With HSE, we obtain for V2AlC MAX phase (-0.5% (11-20) biaxial strain) a calculated band gap of 0.0 eV. As measured, unstrained V2AlC (MAX phase, P63/mmc) has a band gap of 0 eV (a metal, no gap).
With HSE, we obtain for LaIrPt in Imma, No. 74 (fixed LaIrNi cell) a calculated band gap of 0.0 eV.
Calculations on RbClF6 in R-3m, No. 166 with r²SCAN yield a calculated band gap of 3.6 eV.
With GGA-PBEsol, we obtain for Nb5VMo2 in C2 (-1.5% uniaxial strain along [100]) a calculated band gap of 0.0 eV.
Calculations on SrScIr4 in F-43m, No. 216 (fixed SrYIr4 cell) with HISS yield a calculated band gap of 0.0 eV.
Calculations on YScO3 in Imma, No. 74 with DD-r2SCANH yield a calculated band gap of 6.2 eV. In the lab, YScO3 (phase not stated) shows a band gap of 5.8 eV (film, co-sputtered on Ge).
With r²SCAN, we obtain for hexagonal OsB2 a calculated band gap of 0.0 eV. As measured, OsB2 (Pmmn) has a band gap of 0 eV (a metal, no gap).
With DD-r2SCANH, we obtain for LaScO3 in R3c, No. 161 a calculated band gap of 6.7 eV. Experimentally, LaScO3 (Pnma) has a band gap of 6.0 eV (onset of optical conductivity).
With r²SCAN, we obtain for BaCdW2O8 in I-4m2, No. 119 a calculated band gap of 3.7 eV.
With HSE, we obtain for B11 TiAu in P4/nmm a calculated band gap of 0.0 eV.
Calculations on CaCdZnO3 in P21/m with HSE yield a calculated band gap of 2.8 eV.
Calculations on Mo2IrRh in Pmm2, No. 25 with mBEEF yield a calculated band gap of 0.0 eV.